Computed values

- rhombohedral CdCl2 (space group R-3m), +4.5% biaxial strain in the (0001) plane, other dimensions held: PBE+D3(BJ) calculated min. direct gap 3.224 eV; vs measured: unstrained CdCl2 (R-3m): band gap = 6.4 eV (single crystal, near-normal-incidence reflectance)
- trigonal Cu2AlGaO4 (space group P-3m1): PW91 calculated min. direct gap 1.943 eV
- rhombohedral Ga2InN3 (space group R3), +1.6% uniaxial strain along [0001], other dimensions held: mBJ calculated min. direct gap 1.831 eV
- trigonal ordered AlSe0.75S0.25 (space group P3m1), -1.5% biaxial strain in the (0001) plane: PBE+D3(BJ) calculated min. direct gap 2.402 eV
- trigonal ordered Cd0.5Zn0.5Te (space group P3m1), +0.5% biaxial strain in the (0001) plane: r2SCAN0 calculated min. direct gap 2.481 eV
- rhombohedral ordered Si0.5Ge0.5 (space group R-3m), +1% biaxial strain in the (0001) plane: HSE06 hybrid DFT calculated min. direct gap 0.951 eV
- rhombohedral ordered PbSe0.5Te0.5 (space group R-3m), at 1 GPa: AM05 calculated min. direct gap 0.576 eV; vs measured: PbSe0.5Te0.5 (alloy, Fm-3m) at ambient pressure: band gap = 0.3 eV (300 K, optical gap)
- rhombohedral InGaSeTe (space group R3m), +1.2% biaxial strain in the (0001) plane: HSE06@PBE calculated min. direct gap 0.442 eV